According to DFT (PBE), SnSi2 in P-3m1 has a volume per atom of 25.3 Å^3/atom.
According to PBE+D3(BJ), TiZrS2Se2 in P3m1 has a volume per atom of 21.1 Å^3/atom.
According to PET-OMat-S (machine-learned potential), GaAlNP in P3m1 has a volume per atom of 16.0 Å^3/atom.
At the DFT (PBEsol) level, W6PtAg in Pm-3 shows a volume per atom of 15.6 Å^3/atom.
At the SevenNet-l3i5 (machine-learned potential) level, GaAlSb2 in R3m (-1.5% uniaxial strain along [0001]) shows a volume per atom of 29.7 Å^3/atom.
According to DFT (r2SCAN), Ti in Im-3m has a volume per atom of 17.2 Å^3/atom. In experiments on it, the volume is 17.68 Å³/atom (298 K, diffraction).
According to PBE+U, K3NiF5 in P4/mbm has a volume per atom of 17.8 Å^3/atom.
According to Stillinger-Weber (force field), wurtzite GaN in P63mc has a volume per atom of 11.5 Å^3/atom. Experimentally, it has a volume of 11.52 Å³/atom (diffraction).
At the PET-OMat-S (machine-learned potential) level, TiHf2NbC4 in C2/m ((100) biaxial strain, ε = +1.6%) shows a volume per atom of 11.9 Å^3/atom.
At the rigid-ion Morse (force field) level, SrCaO2 in P-6m2 (+2% uniaxial strain along [1-100]) shows a volume per atom of 15.5 Å^3/atom.
According to DFT (PBEsol), RuIr2NbO8 in Cmm2 has a volume per atom of 10.9 Å^3/atom.
According to DFT (r2SCAN), Ta2VC3 in Immm ((001) biaxial strain, ε = -1.2%) has a volume per atom of 10.4 Å^3/atom.
At the DFT (PBE) level, Tm9Mn4C in Cmcm shows a volume per atom of 21.9 Å^3/atom.
At the DFT (PBEsol) level, CuPt-ordered In2AsSb in R3m (-0.5% biaxial strain in the (10-10) plane) shows a volume per atom of 31.2 Å^3/atom.
According to DFT (PBEsol), anatase-type SnO2 ((001) biaxial strain, ε = -1.2%) has a volume per atom of 13.7 Å^3/atom. When unstrained SnO2 (P42/mnm) is measured, the volume is 11.97 Å³/atom (diffraction).
At the optB88-vdW level, orthorhombic MgGeN2 in Pna21 ((100) biaxial strain, ε = +1%) shows a volume per atom of 12.3 Å^3/atom.